{"compound": "B2 CoAl", "space_group": "Pm-3m", "system": "+1.5% biaxial strain in the (111) plane", "method": "EAM (force field)", "volume [Å³/atom]": 13.3}
{"compound": "chalcopyrite silver indium selenide", "space_group": "I4̄2d, no. 122", "method": "PET-OMAD-S (machine-learned potential)", "volume [Å³/atom]": 27.3, "observed": "volume 27.00 Å³/atom (diffraction)"}
{"compound": "tetragonal ordered AlSb₀.₅P₀.₅", "space_group": "P4̄m2, no. 115", "method": "PET-OMat-S (machine-learned potential)", "volume [Å³/atom]": 25.2}
{"compound": "hexagonal ordered Ta₀.₅Nb₀.₅N", "space_group": "P6̄m2, no. 187", "system": "at the lattice parameters of TaNbC₂", "method": "r2SCAN", "remark": "doubtful", "electronic DOS in a window of about ±0.2 eV centered on the Fermi energy [states/eV per atom]": 0.054}
{"compound": "cubic NiMo₃", "space_group": "Pm3̄m, no. 221", "method": "PBE", "electronic DOS in a window of about ±0.2 eV centered on the Fermi energy [states/eV per atom]": 0.860, "mean Fermi velocity ⟨v_F⟩ [10⁵ m/s]": 5.040}
{"compound": "cubic CaF₂ (calcium fluoride)", "space_group": "Fm3̄m, no. 225", "system": "under 16 GPa pressure", "method": "PBE", "remark": "without LO-TO splitting", "highest optical phonon frequency at Γ [cm-1]": 385, "observed": "CaF2 (fluorite, Fm-3m) at ambient pressure: highest zone-centre phonon 320 cm⁻¹ (Raman spectroscopy)"}
{"compound": "GaBPSb", "space_group": "P3m1", "method": "PET-OMAD-S (machine-learned potential)", "Voigt–Reuss–Hill shear modulus [GPa]": 56.84, "polycrystalline Young's modulus (Hill) [GPa]": 140.1, "elastic stiffness coefficient c11 [GPa]": 164.2, "elastic stiffness coefficient c12 [GPa]": 60.05, "elastic stiffness coefficient c13 [GPa]": 26.28, "elastic stiffness coefficient c33 [GPa]": 232.4}
{"compound": "rutile SnO2", "space_group": "P42/mnm", "system": "at 6 GPa", "method": "PBEsol on HSE06 bands+SOC", "isotropic average of the electron mobility at room temperature [cm²/(V s)]": 298.5, "electron mobility (⊥ c, 300 K) [cm²/(V s)]": 253.4, "electron mobility μ_e in the c direction at room temperature [cm²/(V s)]": 388.7, "observed": "SnO2 (P42/mnm): electron mobility 250 cm²/(V s) (n-type); SnO2 (rutile, P42/mnm): electron mobility 240 cm²/(V s) (highest reported, undoped)"}